Calculated properties

Compound	Symmetry	Case	experiment	Method	Remark	V/N [Å^3/atom]
HfTaTi2N2	Pm	-	-	r2SCAN+SOC	-	13
KS2Sb	C2/c	uniaxially strained by -1.5% along [010]	-	PBEsol	-	28
AgPSi	R3m	-	-	HSE06	-	21
Cu4RuTi	F-43m	-	-	r²SCAN	-	12
YNiRh	P-6m2	-	-	MACE-MPA-0 (machine-learned potential)	-	19
CoFe2Ir6Zr3	C2/m	-	-	r²SCAN	doubtful: it relaxed to a cell whose proportions differ from the given one's by over 8%	15
In2Al5As4P3	R3m	-0.5% biaxial strain in the (0001) plane	-	PBEsol	-	23
Co3Cu8Ni	P-3m1	-	-	BEEF-vdW	-	12
Ca2MgN2	C2/m	+1% (001) biaxial strain	-	AM05	-	17
MoN	Pm-3m	-	MoN (P63mc): volume 10.01 Å³/atom (diffraction)	HSE06	-	11
half-Heusler RuTeZr	-	uniaxially strained by +1.6% along [111]	-	r²SCAN	-	21
CGeSi2	P3m1	-	-	LDA	-	15
Al3InN2P2	P3m1	-	-	LDA	-	16
CoNbPtSi2	I-4m2	-	-	PET-OMat-S (machine-learned potential)	-	14
CrMoV2	F-43m	-	-	mBEEF	-	13
Al3BNP3	Cm	at 2 GPa	-	MACE-MPA-0 (machine-learned potential)	-	15